| Compound | Symmetry | System | Method | Calculated smallest direct gap [eV] | experimental value |
|---|---|---|---|---|---|
| wolframite InTaO4 | P2/c | - | DFT (PBEsol) | 3.789 | - |
| WZ indium phosphide | - | (10-10) surface, 10.8 Å film | HSE06 hybrid DFT | 1.798 | InP (P63mc): band gap = 1.42 eV (nanostructure, 300 K, photoluminescence) |
| WSSe | Cm | ultrathin sheet, 2 layers | optB86b-vdW | 1.638 | WSSe (alloy, P63/mmc): optical gap = 1.77 eV (1 layer, micro-photoluminescence peak) |
| Bi5SbSeTe8 | Cm | sheet, 1 layer | PBE+D3 | 1.185 | - |
| ordered AlAs0.5Sb0.5 | P3m1 | (11-20) surface, 4.2 Å film | PBE0@PBE | 3.093 | - |
| rock-salt calcium selenide | - | (001) surface, 11.9 Å film | HSE06@PBE | 3.378 | bulk CaSe (NaCl structure, Fm-3m): smallest direct gap = 4.9 eV (2 K, at X) |
| B1 zinc oxide | - | (001) surface, 17.1 Å film | DFT (PBEsol) | 2.186 | bulk ZnO (P63mc): band gap = 3.2 eV (bulk) |
| CsCl-type cesium auride | - | - | DFT (PBE) | 1.781 | - |